Calculated properties

Crystal	Symmetry	Case	Functional	Remark	Result	experimental value
tetragonal Se4 Ti5	I4/m, #87	Y on the Ti site (12-fold site), substitution level 1/15	DFT-r2SCAN	-	lattice constant a 9.812 Å; lattice constant c 3.512 Å; mean distance from the doped site to its 12 nearest neighbours 2.916 Å; change in volume per atom 3.233 %	-
NiCu7Zn4	P-1	neutral Zn vacancy (site 2 of 2), 24-atom cell	HSE12s	-	density of states within about 0.4 eV of the Fermi level 0.244 states/eV per atom	-
tetragonal Ag3 Mn1 Se4	I-42m, #121	-	MS1	-	density of states within about 0.4 eV of the Fermi level 0.578 states/eV per atom; spin polarisation near the Fermi level 42.77 %; largest spin moment on one atom 3.455 μB	-
CuAg3Hg2Sn2S4Se4	P1	-	PET-OMAD-S (machine-learned potential)	-	volume 25 Å³ per atom	-
tetragonal Ba1 Ca4 Sr4	I4/mmm, #139	-	DFT-r2SCAN	-	lattice constant a 12.51 Å; lattice constant c 5.895 Å	-
ordered Hf0.5Ti0.5S2	-	Ta on the Hf site in a sheet, substitution level 1/6	mBEEF	doubtful: it includes the strain energy of another functional's geometry	substitution energy 2.1 eV	-
Nb6CN2	-	(10-10) film, about 9 Å thick (on the ordered crystal's own axes), with Ti for the outermost Nb	optB88-vdW	-	density of states within about 0.2 eV of the Fermi level 0.519 states/eV per atom	-
rhombohedral Ge1 Se1	R-3m, #166	atomically thin sheet, 4-layer slab	DFT-HSE06	-	theoretical band gap 0.6 eV	Ge1 Se1 (Pnma): band gap = 1.26 eV (nanostructure, 4 layers, diffuse reflectance)
cubic Ba2 Li1 O6 Ru1	Fm-3m, #225	(110)-oriented surface, 8.5 Å slab	DFT-PBEsol	-	net magnetic moment 0.0 μB per atom	-
A15 Ti3Ir	Pm-3n, #223	Re on the Ti site, substitution level 1/24	DFT-HSE06	-	substitution energy -0.7 eV	-
tetragonal Al1 Cu1 Pt2	P4/mmm, #123	Ge on the Pt site, substitution level 1/16	DFT-r2SCAN	-	density of states within about 0.4 eV of the Fermi level 0.269 states/eV per atom	-
MoPt	P4/mmm	(101) surface, 9.0 Å film	DFT-PBEsol	-	work function 5.1 eV	-
Au6Sn2Bi3Sb	Amm2	-	DFT-PBEsol	-	density of states within about 0.4 eV of the Fermi level 0.440 states/eV per atom; shear modulus (Hill average) 17.13 GPa; Young's modulus (Hill average) 48.16 GPa; highest zone-centre vibration of the computed cell 127.8 cm⁻¹; energy of mixing from Au3SnSb2 and Au3SnBi2 in the I4/mmm structure 3.555 meV/atom; Poisson's ratio (Hill average) 0.406	-
trigonal As1 Ga3 In3 Sb5	P3m1, #156	neutral In vacancy (site 3 of 3), 36 atoms per supercell, pure elements as reference	DFT-r2SCAN	-	formation energy 2.1 eV	-
Nb3W4Mo	P4mm	(110) surface, 11.2 Å film	DFT-HSE06	-	work function 4.7 eV	-
monoclinic Ba2 Cd2 Cu2 S5	C2/m, #12	-	DFT-HSE06	-	theoretical band gap 2.2 eV	band gap = 2.21 eV (UV-vis diffuse reflectance)
orthorhombic Ag1 Al3 Ti2	Cmmm, #65	(010)-oriented surface, 12.4 Å slab	DFT-r2SCAN	-	surface energy 2.0 J/m²	-
orthorhombic Sc6 Sn1 Zn5	Cmmm, #65	(010)-oriented surface, 21.3 Å slab	DFT-r2SCAN	-	work function 3.8 eV	-
InSbTe2	R-3m	(10-10) surface, 6.4 Å film	DFT-PBEsol	-	electron affinity 4.6 eV	-
Fe2Bi3SbF16	Cm	-	PBEsol+DMFT	-	largest lasting moment of a d shell in the paramagnet 3.923 μB; largest instantaneous moment of a d shell 3.933 μB	-
Rb2MnHgCl6	I4/mmm	-	DFT-HSE06	not the ground state	theoretical widest gap near the Fermi level 1.547 eV; theoretical gap between filled and empty levels 1.547 eV; largest spin moment on one atom 4.599 μB	-
hexagonal O6 Rb1 Sc1 Se2	P63mc, #186	F on the O site (4-fold site), substitution level 1/24	DFT-r2SCAN	-	net spin moment of the cell 1 μB; largest spin moment on one atom 0.198 μB	-
orthorhombic Ag1 Au4 Pt1	Cmc21, #36	-	PET-OMAD-S (machine-learned potential)	-	volume 17 Å³ per atom	-
orthorhombic Ge1 La2 S5	Pbam, #55	-	SevenNet-l3i5 (machine-learned potential)	without LO-TO splitting	highest zone-center phonon frequency 318 cm⁻¹	-